1. TaMoN2 (space group P-3m1), (10-10) surface, 5.0 Å film: PBE+rVV10L (remark: doubtful) density of states within about 0.2 eV of the Fermi energy 0.373 states/eV per atom
2. orthorhombic dicesium trisulfide(100) surface (space group Cmc2_1), 15.7 Å thick film: DFT (PBE) surface energy σ 0.15 J/m^2
3. iridium(111) surface, 11.2 Å thick film: DFT-LDA density of states within about 0.2 eV of the Fermi energy 1.168 states/eV per atom
4. BN (space group P-6m2), sheet, 2 layers: DFT (PBEsol) calculated energy band gap 4.36 eV [experimental value: BN (P-6m2): optical gap = 5.83 eV (film, 1 layer, UV-vis absorption)]
5. diyttrium carbide, (11-20)-oriented film, thickness ≈ 7 Å, La substituted for the outermost Y: DFT (PBEsol) WF 2.40 eV
6. trigonal CdMgSSe(11-20) surface (space group P3m1), 6.3 Å thick film: DFT (PBE) ionization energy 6.19 eV
7. TiMoS2Se2 (space group P3m1), Sb substituting for Se (next to 3 Ti), 1 in 8: PET-OMat-S (machine-learned potential) (remark: doubtful: it includes the strain energy of another functional's geometry) ΔE_sub 1.43 eV
8. half-Heusler ZrCoBi(110) surface, 10.9 Å thick film: SevenNet-0 (machine-learned potential) surface energy σ 1.06 J/m^2